Calculated properties

Ge4Si5O18 (C2/c)
functional: r2SCAN meta-GGA
computed bandgap: 4.62 eV

silver cadmium gallium telluride (Ag7Cd3Ga9Te20) (R3)
functional: r²SCAN+rVV10
computed bandgap: 1.11 eV

AcCdPO (P4/nmm)
functional: HSE06 hybrid DFT
computed bandgap: 2.00 eV

Hf2TaRe3 intermetallic (R-3m)
functional: r2SCAN meta-GGA
computed bandgap: 0.00 eV

CsCuZnTiSe4 (P2)
functional: HSEsol
computed bandgap: 2.52 eV

NF3 (R3m)
functional: HSE06 hybrid DFT
computed bandgap: 9.06 eV

lead hafnium titanium oxide (Pb4Hf3TiO12) (R3)
functional: HSE06 hybrid DFT
computed bandgap: 3.97 eV

gadolinium aluminum tantalum oxide (Gd3AlTa4O12) (Pm)
functional: HSE06 hybrid DFT
computed bandgap: 1.81 eV

NiCuP4 (P2/m)
functional: r2SCAN meta-GGA
computed bandgap: 0.00 eV

SrMg2Si2O7 (Cmcm)
functional: HSE06 hybrid DFT
computed bandgap: 6.02 eV

scandium titanium nitride (ScTiN2) (C2/m)
functional: r2SCAN meta-GGA
computed bandgap: 0.00 eV

Mn2Al2HfON4 (R-3m)
functional: r2SCAN meta-GGA
computed bandgap: 1.32 eV

cadmium zinc tin arsenide (CdZnSn2As4) (I-4)
functional: rev-vdW-DF2
computed bandgap: 0.00 eV

monoclinic CaGa2O4
functional: HSE06 hybrid DFT
computed bandgap: 4.71 eV

AlVO4 (I41md)
functional: HSE06 hybrid DFT
computed bandgap: 2.12 eV

Bi2O2S (Pnnm)
functional: HSE06 hybrid DFT
computed bandgap: 1.60 eV

lead bismuth selenide (Pb12Bi2Se15) (R-3m)
functional: HSE06 hybrid DFT
computed bandgap: 0.65 eV

YOF (C2/c), start: r²SCAN
functional: GW (G0W0@r²SCAN)
computed bandgap: 7.54 eV
measured: YOF (R-3m): band gap = 7.2 eV (powder)

Ti2P4O13S (P1)
functional: HSE06 hybrid DFT
computed bandgap: 3.42 eV

AgHg2AlTe4 (Pc)
functional: HSE06 hybrid DFT
computed bandgap: 0.98 eV

MgCd2Sb2 (I41/acd)
functional: HSE06 hybrid DFT
computed bandgap: 0.78 eV

potassium palladium telluride (K2PdTe) (Cmcm)
functional: HSE06 hybrid DFT
computed bandgap: 1.59 eV

potassium cadmium titanium selenide (K2CdTiSe4) (I-42m)
functional: r²SCANh
computed bandgap: 2.74 eV

Ru2Ge (Pnma)
functional: r2SCAN meta-GGA
computed bandgap: 0.00 eV

indium gallium arsenide (InGa3As4) (Pmn2_1)
functional: HSE06 hybrid DFT
computed bandgap: 1.02 eV
measured: In0.25Ga0.75As (alloy, F-43m): band gap = 1.18 eV (film, strained on GaAs, optical measurement)

ScNbO4 (P21)
functional: HSE06 hybrid DFT
computed bandgap: 3.88 eV
measured: ScNbO4 (monoclinic wolframite-type, P2/c): band gap = 4.8 eV (powder, UV-vis diffuse reflectance)

BaLaSiN3 (Cmce)
functional: DD-r²SCANH with spin-orbit coupling
computed bandgap: 2.46 eV

Ba4SrFeSb2O12 (R-3m)
functional: r²SCAN+U
computed bandgap: 0.00 eV

LiGaTiGeO6 (P1)
functional: DD-r²SCANH with spin-orbit coupling
computed bandgap: 5.80 eV

NaZnGa3As2Se2 (P3m1)
functional: HSE06 hybrid DFT
computed bandgap: 1.00 eV

Ca2Ge7O16 (P-4b2)
functional: HSE06 hybrid DFT
computed bandgap: 5.08 eV
measured: optical gap = 5.5 eV (powder, diffuse reflectance)

SbTe2 (P2_1/c)
functional: HSE06 hybrid DFT
computed bandgap: 0.64 eV